When SnSi2CGe2 (space group Imm2) is calculated with SevenNet-l3i5 (machine-learned potential) (remark: doubtful: it relaxed to a cell whose proportions differ from the given one's by over 8%), the volume is 19.7 Å³/atom.

When Mg2OsH6 (space group Fm-3m) is calculated with DFT-PBE, the computed energy gap is 3.36 eV.

We ran PET-OMat-S (machine-learned potential) on Cd5Hg3S4Se4 (space group R3m) and found that its C44 is 13.76 GPa, its polycrystalline Poisson's ratio ν (Hill average) is 0.347, its v_L (polycrystal) is 3.394 km/s, its polycrystalline shear wave velocity is 1.641 km/s and its Debye temperature from elastic wave velocities is 180.2 K.

We ran PET-OMat-S (machine-learned potential) on MoSiC2 (space group P3m1) (remark: without LO-TO splitting) and found that its ω_max(Γ) is 780 cm^-1.

When PbSiCSn (space group P3m1) is calculated with DFT-PBE, the density of electronic states g(E) within roughly 0.2 eV on either side of the Fermi level is 0.316 states/eV per atom and the ⟨v_F⟩ is 7.713 10⁵ m/s.

We ran LAK on ordered HfS0.25Se1.75 (space group Cm) (+2.4% biaxial strain in the (100) plane, other dimensions held) (remark: doubtful) and found that its electron effective mass is 0.61 m₀.

We ran MACE-MPA-0 (machine-learned potential) on KLa2TaO6 (space group P4mm) (remark: without LO-TO splitting) and found that its ω_max(Γ) is 732 cm^-1.

When Pb2ScTaO6 (space group P4/mmm) is calculated with DFT (r2SCAN), the softest optical mode frequency at q = 0 (negative if unstable) is -145.2 cm^-1.

We ran DFT (LDA) on WTaS2Se2 (space group P3m1) (on the lattice of WReS2Se2) and found that its density of electronic states g(E) within roughly 0.2 eV on either side of the Fermi level is 0.467 states/eV per atom.

We ran SevenNet-0 (machine-learned potential) on Gd3ZnC (space group Pm-3m) and found that its volume is 24.0 Å³/atom.

When an isolated sheet of BiSbSeTe2 (+2% biaxial strain in its plane) is calculated with RPBE (remark: doubtful), the ionisation energy is 5.29 eV.

We ran EAM (force field) on PtAg (space group P4/mmm) and found that its volume is 15.3 Å³/atom.

We ran DFT-PBE on WHfSi2 (space group P-6m2) and found that its volume is 16.4 Å³/atom.

We ran DFT (r2SCAN) on Pd3Nb2Se8 (space group Pbam) (-2% biaxial strain in the (001) plane) and found that its a-axis length is 10.79 angstrom, its b lattice parameter is 15.08 angstrom, its lattice constant c is 3.611 angstrom, its crystal density is 6.426 g/cc, its average nearest-neighbour interatomic distance is 2.476 angstrom and its d_min(Se–first shell) is 2.429 angstrom.

We ran PW91 on TiTa (space group P3m1) (at 6 GPa) and found that its computed energy gap is 0.00 eV.

When Sr2GaMnO5F (space group Pmmm) (+3% shear strain between [100] and [001]) is calculated with DFT-PBEsol (remark: not the ground state; doubtful), the density of electronic states g(E) within roughly 0.2 eV on either side of the Fermi level is 0.091 states/eV per atom and the spin polarisation near the Fermi level is 85.87 %.

When CaCl2 (space group Fm-3m) is calculated with DFT (r2SCAN), the bulk modulus is 44 GPa.

When CrMoCN (space group R3m) is calculated with RPBE, the magnetization M is 0.32 μB per atom.

We ran DFT-PBEsol on ZrWN2 (space group R-3m) (at 10 GPa) and found that its density of electronic states g(E) within roughly 0.2 eV on either side of the Fermi level is 0.434 states/eV per atom and its ⟨v_F⟩ is 6.566 10⁵ m/s.

We ran LAK on Pb3ZrTi2O9 (space group Cmmm) and found that its computed energy gap is 2.67 eV.

When W6RuPt (space group P4/mmm) is calculated with DFT (r2SCAN) (remark: doubtful: it includes the strain energy of another functional's geometry), the formation energy per atom is 0.17 eV atom⁻¹.

When Sn2CSi (space group P2_1/m) is calculated with DFT-PBEsol, the density of electronic states g(E) within roughly 0.2 eV on either side of the Fermi level is 0.089 states/eV per atom.

When Cs2AgInCl6 double perovskite (space group Fm-3m) is calculated with DFT-PBE, the computed energy gap is 0.90 eV.

When Ag4CuNiSn2 (space group Pm) (-2.4% biaxial strain in the (001) plane) is calculated with MACE-MPA-0 (machine-learned potential), the ΔE vs. the undeformed cell is 4.693 meV atom⁻¹ and the mean in-plane stress (negative in compression) is -1.611 GPa.

We ran GFN1-xTB (tight binding) on Mo4Se4TeS3 (space group Cm) (remark: doubtful) and found that its m_h* (harmonic average over directions) is 1.914 m₀.

When ScLuO3 (space group R-3) is calculated with DFT-PBE, the volume is 12.9 Å³/atom.

Measurements on unstrained LiHg (Pm-3m) find a volume of 17.76 Å³/atom (diffraction). We ran DFT-PBE on B2 LiHg (-1.5% uniaxial strain along [110]) and found that its volume is 17.1 Å³/atom.

When SnZnO2 (space group P2_1/m) is calculated with r2SCAN+D3(BJ), the computed energy gap is 1.19 eV.

When PbTiO3 (P4mm) is measured, the volume is 12.68 Å³/atom (298 K, diffraction). When PbTiO3 (space group Amm2) is calculated with DFT-PBEsol, the volume is 12.3 Å³/atom.

We ran hybrid DFT (HSE06) on LuScTa2O8 (space group P2) (remark: doubtful) and found that its computed E_g (direct) is 1.784 eV.

We ran PET-OMAD-S (machine-learned potential) on Zr3Sn3N8 (space group R3) and found that its volume is 15.3 Å³/atom.

Experimentally, HfSi (FeB type, Pnma) has a density of 10.27 g/cm³. When HfSi (space group P6_3/mmc) (started as NiAs type) is calculated with DFT-PBE, the crystal density is 8.530 g/cc, the average nearest-neighbour interatomic distance is 2.724 angstrom, the a-axis length is 3.739 angstrom, the lattice constant c is 6.645 angstrom and the minimum nearest-neighbour distance for Hf is 2.724 angstrom.